| Formula | Space group | Method | Remark | Calculated band gap [eV] | measured |
|---|---|---|---|---|---|
| perovskite BaZrS3 | Pnma | HSE06 | - | 1.80 | band gap 1.83 eV (distorted perovskite, powder, diffuse reflectance and transmittance) |
| orthorhombic potassium pentafluorotellurate(IV) | Pbcm, no. 57 | DD-r2SCANH with spin-orbit coupling | - | 9.71 | - |
| triclinic Cl7 Hg2 Pt1 | P-1, no. 2 | HSE06 | - | 1.67 | - |
| TmAl3S6 | I422 | r2SCAN | 4f levels left out | 3.02 | - |
| RbKLiP | P-3m1 | HSE06 | - | 1.21 | - |
| orthorhombic Ba2 Ca1 O6 | Immm, no. 71 | HSE06 | - | 3.93 | - |
| LuOAt | P4/nmm | HSE06+D3 | - | 3.35 | - |
| cubic Ce1 Rh1 | Pm-3m, no. 221 | PBE | - | 0.00 | Ce1 Rh1 (Cmcm): band gap 0 eV (a metal, no gap) |